- W3ZrSi5 (space group #8): r2SCAN+rVV10 computed E_g 0.00 eV
- zirconium silicon sulfide (space group #129), -0.8% [100] uniaxial strain: HSE06 hybrid DFT computed E_g 0.00 eV [experiment: unstrained ZrSiS (tetragonal layered, P4/nmm): band gap 0 eV (metallic, no gap)]
- SnPb3Se2Te2 (space group #12): DFT-LDA (remark: doubtful: it includes the strain energy of another functional's geometry) formation energy -0.39 eV per atom
- GaB2As3 (space group #44): DFT (PBE) length of lattice vector a 3.589 Å, lattice parameter b 10.83 Å, unit cell dimension c 5.174 Å, mass density 5.219 g/cm3, mean distance to the closest neighbouring atom 2.153 Å, shortest bond length from B to its first coordination sphere 2.104 Å
- InAlS3 (space group #155): DFT (PBE) formation energy -0.74 eV per atom
- lanthanum yttrium oxide (space group #156): DFT (PBEsol) computed minimum direct energy gap 4.341 eV
- CoPdNi2 (space group #119): DFT (PBEsol) net spin moment 0.84 μB/atom
- L12 MnPt3 (space group Pm-3m): AM05 volume per atom 14.4 Å^3/atom [experiment: volume 14.80 Å³/atom (diffraction)]
- Cu3In2AlO6 (space group #12), +1% [100] uniaxial strain: optB88-vdW (remark: doubtful) m_h* (harmonic average over directions) 4.393 m₀
- AlB2N3 (space group #38): PET-OMAD-S (machine-learned potential) (remark: doubtful: it includes the strain energy of another functional's geometry) formation energy -0.99 eV per atom
- water (space group #141): rev-vdW-DF2 formation energy -1.03 eV per atom [experiment: H2O (ice, P63/mmc): formation enthalpy -292.72 kJ/mol, or -1.0113 eV/atom (298 K)]
- Cu4BiAs3S4 (space group Pm), -1.6% biaxial strain in the (001) plane: RPBE+D3 computed E_g 0.00 eV
- VFeSb (space group F-43m): DFT (PBE) lowest ω_opt(Γ) (< 0 if imaginary) 211.4 cm^-1
- AuPdGa2 (space group #225): DFT (PBE) formation energy -0.30 eV per atom
- InBN2 (space group #156): WC m_h* (harmonic average over directions) 0.379 m₀
- ordered Ta0.5Nb0.5N (space group #187), (11-20) biaxial strain, ε = +1%: DFT (PBEsol) electronic DOS in a window of about ±0.2 eV centered on the Fermi energy 0.197 states/eV per atom, Fermi velocity averaged over the Fermi surface 4.134 10⁵ m/s
- rock-salt CrN (space group Fm-3m): SCAN (remark: not the ground state) electronic DOS in a window of about ±0.2 eV centered on the Fermi energy 0.184 states/eV per atom, Fermi velocity averaged over the Fermi surface 2.896 10⁵ m/s, near-E_F spin polarization 61.59 %, largest atomic spin magnetic moment 2.812 Bohr magnetons [experiment: ordered moment 2.4 μB (for Cr, in the orthorhombic phase below the Néel point, by neutron diffraction)]
- ordered Hf0.5Ti0.5O2 (space group #30), +2.4% biaxial strain parallel to (001), zero out-of-plane strain: RPBE computed minimum direct energy gap 2.870 eV
- Heusler MnNi2Ge (space group Fm-3m): DFT-LDA volume per atom 11.3 Å^3/atom
- ordered Sr0.5Ca0.5O (space group #62): rigid-ion Morse (force field) compression modulus 81 GPa
- PtPdSi2 (space group Pmn21), -3% uniaxial strain along [010]: PET-MAD-S 1.6 (machine-learned potential) volume per atom 14.8 Å^3/atom
- gallium selenide, two-dimensional structure, uniaxially strained by +1% along a shortest lattice vector: HSE06@PBE IP 6.26 eV
- ordered Mg0.75Zn0.25S (space group #166), external pressure of 6 GPa: DFT (PBEsol) length of lattice vector a 3.560 Å, unit cell dimension c 34.83 Å, mass density 3.474 g/cm3, mean distance to the closest neighbouring atom 2.508 Å, minimum Zn–neighbor distance d_min 2.479 Å
- B2 CoFe (space group #221), +1% [111] uniaxial strain: DFT (PBEsol) net spin moment 2.24 μB/atom [experiment: unstrained CoFe (Pm-3m): saturation moment per atom 2.5 μB (0 K)]
- thallium carbonate (space group #12), (010) biaxial strain, ε = +3%: r2SCAN meta-GGA E_strained − E_unstrained 3.355 meV atom⁻¹, ⟨σ_∥⟩ (tension positive) 1.189 GPa
- rock-salt tin telluride, external pressure of 6 GPa: r2SCAN meta-GGA melting temperature 1129 K [experiment: SnTe (NaCl type, Fm-3m) at ambient pressure: melting point 1078 K]
- ordered Ga0.5In0.5N (space group #129): r2SCAN meta-GGA volume per atom 11.2 Å^3/atom
- ordered Al0.75In0.25P (space group #215), (001) biaxial strain, ε = +1%: DFT (PBEsol) (remark: without LO-TO splitting) maximum zone-center phonon frequency (no LO-TO splitting) 418 cm^-1
- SrSbBr (space group #43): PET-MAD-S 1.6 (machine-learned potential) arithmetic mean of the Voigt and Reuss shear moduli 7.67 GPa, aggregate Young's modulus Y (VRH) 21.10 GPa
- Sr2HfTiO6 (space group #87): DFT (PBEsol) static dielectric constant 57.7 [experiment: SrHf0.5Ti0.5O3 (alloy): static permittivity 62.8 (epitaxial film, grown at 750 °C)]
- LiCaGaAs2 (space group P3m1): DFT (PBEsol) lowest ω_opt(Γ) (< 0 if imaginary) 82.19 cm^-1
- ordered AlAs0.5Sb0.5 (space group #31), -1.5% [010] uniaxial strain: GW (G0W0 from PBE) computed E_g 1.33 eV